Simulation summary

According to DFT-LDA, alpha-GaPO₄ has a volume of 12 Å3/atom. Measurements on it find a volume of 12.60 Å³/atom (173 K, diffraction).